1. orthorhombic germanium monoselenide, two-dimensional (2D) nanosheet, 2 layers: LDA ionization energy 4.8 eV; vs observed: GeSe (orthorhombic (GeS-type, Pnma)): ionisation energy = 5.47 eV (photoemission)